| compound | symmetry | case | method | calculated widest gap in the density of states around E_F [eV] | calculated energy gap between occupied and unoccupied states [eV] | measured |
|---|---|---|---|---|---|---|
| Na6ZnSe4 | P63mc | Cl substituting for Se (7-fold site), 1 in 16 | r²SCAN+D3(BJ) | 2.215 | 0.000 | undoped Na6ZnSe4 (P63mc): band gap = 3.0 eV (powder, diffuse reflectance) |
| Na2O | Fm-3m | neutral O vacancy, 48-atom cell | rev-vdW-DF2 | 1.300 | 1.132 | - |